Task: estimate the HSE06+D3 result for layered LiVO2 [R-3m].
Answer: cell parameter a 2.877 Å and cell parameter along the c axis 14.215 Å
In experiments on it, a = 2.83, c = 14.87 Å (298 K).

Q: What does vdW-DF3-opt2 give for B2 TmAu?
A: The volume per atom is 21.7 Å³/atom.
Experimentally, it has a volume of 21.80 Å³/atom (diffraction).

Q: What does PBE+D3 give for Rh2Si [Pnma]?
A: The formation energy per atom is -0.79 eV per atom.

Task: estimate the BLYP result for NiAs-type NiS.
Answer: formation energy per atom -0.21 eV per atom
When it is measured, the formation enthalpy is -92.8 kJ/mol (NiAs type, 298 K).